Crystal	Space group	Case	Theory	Remark	Result	experiment
TiCoNiAl intermetallic	No. 99	-	DFT-PBEsol	without LO-TO splitting	ω_max(Γ) 368 cm^-1	-
TaMoSSe3	No. 156	P(S), site fraction 1/4	DFT (LDA)	-	electronic DOS in a window of about ±0.4 eV centered on the Fermi energy 0.372 states/eV per atom	-
anti-NiAs-type NbN(10-10) surface	-	10.2 Å slab	DFT-PBE	-	electronic DOS in a window of about ±0.2 eV centered on the Fermi energy 0.475 states/eV per atom	-
HfNbO4 (hafnium niobium oxide)	No. 88	(001) face, 10.4 Å slab	DFT-PBE	-	electronic DOS in a window of about ±0.2 eV centered on the Fermi energy 0.582 states/eV per atom	-
BaS2	C2/c	-	DFT-PBE	-	cell length a 9.324 Å; b-axis length 4.823 Å; lattice constant c 9.099 Å; mass density 3.697 g/cc; average nearest-neighbour interatomic distance 2.480 Å; conventional unit cell angle β 117.8 degrees	a = 9.299, b = 4.736, c = 8.993 Å (diffraction, on the paper's own axes), density 3.84 g/cm³ (YbS2 type, single crystal, X-ray density, X-ray diffraction)
ZrPCl	No. 156	v(Cl)^{0}, (0001)-oriented, in-plane biaxial strain of +2.4%, supercell size 27 atoms	B3LYP	doubtful	total spin magnetic moment of the cell 0.500 μB; max. atomic spin moment m_s 0.036 μB	-
WMo	Imma	(001) surface, 4.5 Å film	DFT (LDA)	doubtful	electronic DOS in a window of about ±0.2 eV centered on the Fermi energy 0.874 states/eV per atom	-
InAl6P5As2	Imm2	Ge substituting for P (site 2 of 5), 10% Ge	PBEsol0	doubtful	total spin magnetic moment of the cell 0.500 μB; max. atomic spin moment m_s 0.130 μB	-
GeSb2Se4	R3m	As substituting for Se (next to 3 Ge), 1 in 16	rev-vdW-DF2	-	substitutional energy 0.98 eV	-
Zr3MoC4	C2/m	Sc substituting for Zr (site 2 of 2), 16.7% Sc	DFT-PBEsol	-	cell length a 10.70 Å; b-axis length 3.225 Å; lattice constant c 5.587 Å; ⟨d⟩ from the doped site to its 6 NNs 2.287 Å; ΔV_atom/V_atom -0.815 %	-
W2C (tungsten carbide)	No. 162	S(C) (site 1 of 2), site fraction 1/9	DFT-PBEsol	-	substitutional energy 2.10 eV	-
Co2IrAl3 intermetallic	No. 164	-	DFT-PBE	-	atomic volume 12.3 Å³/atom	-
GaAlNAs	No. 160	v(N)^{0}, supercell of 28 atoms	DFT-PBE	-	electronic DOS in a window of about ±0.4 eV centered on the Fermi energy 0.149 states/eV per atom	-
HfTi2 intermetallic	No. 12	-	PET-OMat-S (machine-learned potential)	-	formation energy 0.04 eV/atom	-
ilmenite NaSbO3	R-3	-	DFT-PBEsol	-	formation energy -1.73 eV/atom	-
TiSi2O6	No. 21	v(Si)^{0}, 36-atom cell, μ_i = μ_i(pure element)	SevenNet-l3i5 (machine-learned potential)	-	defect formation energy 13.23 eV	-
ordered In0.5Ga0.5S0.75Se0.25	No. 6	Pb(In) (next to 1 Ga, 2 S and 1 Se), site fraction 1/8	DFT-PBE	-	total spin magnetic moment of the cell 1 μB; max. atomic spin moment m_s 0.150 μB	-
Au3Cu3Sn2 intermetallic	No. 38	v(Sn)^{0} (site 2 of 2), supercell of 32 atoms	DFT (LDA)	-	electronic DOS in a window of about ±0.4 eV centered on the Fermi energy 0.306 states/eV per atom	-
BaAg2SnSe4 (barium silver tin selenide)	No. 23	v(Ba)^{0}, 32-atom cell, μ_i = μ_i(pure element)	SevenNet-l3i5 (machine-learned potential)	-	defect formation energy 4.96 eV	-
As2Te3	-	Si(As) (6-fold site) in a sheet, site fraction 1/12	DFT-PBEsol	doubtful	substitutional energy 0.14 eV	-
ordered Cd0.5Hg0.5Se0.5Te0.5(11-20) surface	No. 160	8.9 Å slab	HSEsol	-	IP 5.79 eV	-
HfSnCl8	P2	-	PBE+D3(BJ)	-	average distance d_avg from Hf to the 6 nearest atoms 2.481 Å; average distance d_avg from Sn to the 6 nearest atoms 2.496 Å	-
Si3As4	No. 215	S(As), site fraction 1/16	DFT (LDA)	-	substitutional energy -0.23 eV	-
MoSeTe	No. 186	-	rev-vdW-DF2	-	bulk modulus B 46 GPa	-
GeSi2N4	No. 9	Ge(Si)^{0} (site 1 of 2), supercell of 28 atoms	DFT-PBEsol	-	theoretical maximum bandgap in the neighbourhood of the Fermi energy 3.126 eV; theoretical energy of the lowest unoccupied state relative to the highest occupied state 3.126 eV	-
YIn3Al4O12 (yttrium indium aluminum oxide)	No. 146	-	MACE-MPA-0 (machine-learned potential)	-	atomic volume 11.1 Å³/atom	-
Li3Al2GaO6 (lithium aluminum gallium oxide)	No. 12	(010) face, 12.8 Å slab	HSE06@PBE	-	theoretical band gap 5.17 eV	-
zinc blende AlN(110) surface	-	10.8 Å slab	DFT-PBEsol	-	EA 3.07 eV	AlN (P63mc): electron affinity 1.9 eV
RhCo intermetallic	No. 12	-	DFT-PBEsol	-	cell length a 9.409 Å; b-axis length 2.622 Å; lattice constant c 4.461 Å; mass density 11.04 g/cc; average nearest-neighbour interatomic distance 2.529 Å; conventional unit cell angle β 117.8 degrees	-
Cs2GeI6(111) surface	No. 225	6.5 Å slab	DFT-PBEsol	-	average nearest-neighbour interatomic distance 3.018 Å; geometric slab thickness excluding atomic radii 3.181 Å; shortest interatomic contact 2.779 Å	-
Ti4CN	I-4m2	-	DFT-PBEsol	-	atomic volume 12.7 Å³/atom	-
ThSi	P63/mmc	neutral Si vacancy, 32-atom cell	DFT-r2SCAN	-	electronic DOS in a window of about ±0.4 eV centered on the Fermi energy 0.403 states/eV per atom	-